Simulation summary

r2SCAN predicts that LaHfCoSi (P21/m) has a crystal density of 8.21 g/cm^3, an E$_{compound}$ − E$_{competing}$ phases of 68 meV/atom, an atomization energy per atom of 5.49 eV per atom and an electronic density of states at the Fermi level N(E$_F$) of 0.52 per eV per atom.
r2SCAN+rVV10 predicts that Ag$_2$TiNbS$_4$ (P3) has an enthalpy of formation of -1.03 eV per atom.
r2SCAN+rVV10 gives AgHf$_2$Se$_4$ (P2/m) an atomic volume of 24.0 Å^3/atom.
r2SCAN gives MgAu(116) (I4$_1$/amd) a WF of 4.09 eV.
r2SCAN+rVV10 predicts that Al$_2$BiSb (P2) has an enthalpy of formation of -0.03 eV per atom.
r2SCAN gives ZnNbF$_6$ (P2$_1$/c) a crystal density of 4.95 g/cm^3, an E$_{compound}$ − E$_{competing}$ phases of 23 meV/atom and an atomization energy per atom of 4.64 eV per atom.
r2SCAN gives CrGa$_4$Ge (C2/m) an enthalpy of formation of -0.03 eV per atom.
r2SCAN predicts that CsFeMoO$_5$ (P2$_1$) has an E$_{compound}$ − E$_{competing}$ phases of 48 meV/atom.
r2SCAN gives TiMn$_7$Ni$_8$As$_8$ (F-43m) a K$_0$ of 132 GPa.
r2SCAN predicts that Nb$_2$W$_3$Mo$_4$(10-13) (P-3m1) has a WF of 4.58 eV.
r2SCAN+rVV10 predicts that Na$_2$AlIO$_6$ (Fm-3m) has a crystal density of 4.72 g/cm^3 and an atomization energy per atom of 4.08 eV per atom.
r2SCAN predicts that CaNb$_3$O$_6$ (Immm) has an enthalpy of formation of -2.88 eV per atom.
r2SCAN gives SrLaFeTiSiN$_3$ (P4/nmm) an E$_{compound}$ − E$_{competing}$ phases of 15 meV/atom and an electronic density of states at the Fermi level N(E$_F$) of 0.16 per eV per atom.
r2SCAN gives Sc$_2$TiN$_3$(001) (I4/mmm) a WF of 2.02 eV.
HSE06+D3 gives SbAsS$_3$ (Pnma) a net magnetization of 0.00 μB/atom.
r2SCANh predicts that LiMnO2 (P21/c) has an atomic volume of 8.8 Å^3/atom. In the lab, LiMnO2 (Pmmn) shows a volume of 9.17 Å³/atom (diffraction).